| Compound | Symmetry | measured | Method | Remark | ΔHf [eV/atom] |
|---|---|---|---|---|---|
| monoclinic HfSnSi2CGe3 | Cm, no. 8 | - | hybrid DFT (HSE06) | - | 0.3 |
| monoclinic Sn2Bi2Te5 | Cm, no. 8 | - | hybrid DFT (HSE06) | - | -0.2 |
| tetragonal RbLiMgCl4 | I4mm, no. 107 | - | DFT (r2SCAN) | - | -2.0 |
| trigonal SnSi2Ge3 | P3m1, no. 156 | - | AM05 | - | 0.1 |
| hexagonal TiZnAl | P-6m2, no. 187 | - | DFT (PBEsol) | - | -0.3 |
| rhombohedral Bi3AsS6 | R3m, no. 160 | - | DFT (LDA) | - | -0.3 |
| Hf2SnSe6 | R-3 | - | DFT (LDA) | - | -0.9 |
| Pt3Mg | Pm-3m | formation enthalpy = -178 kJ/mol (powder, 298 K, solution calorimetry in tin) | vdW-DF2 | - | -0.6 |
| cubic Sr2TiRuO6 | Fm-3m, no. 225 | - | DFT (PBEsol) | - | -2.6 |
| cubic TiNbTa4 | F-43m, no. 216 | - | RPA@r2SCAN | - | 0.2 |
| monoclinic FrAgF5 | C2/m, no. 12 | - | hybrid DFT (HSE06) | - | -1.4 |
| hexagonal CaMgSn | P63mc, no. 186 | - | PBEsol+SOC | doubtful: it includes the strain energy of another functional's geometry | -0.6 |
| Nb5Sn | Cmmm | - | hybrid DFT (HSE06) | doubtful: it includes the strain energy of another functional's geometry | -0.2 |
| LiTiPtTl | F-43m | - | DFT (r2SCAN) | - | -0.5 |
| trigonal Ga2AsSb | P3m1, no. 156 | - | DFT (LDA) | - | -0.2 |
| hexagonal Zr3IrRh2Zn3 | P-62m, no. 189 | - | hybrid DFT (HSE06) | - | -0.7 |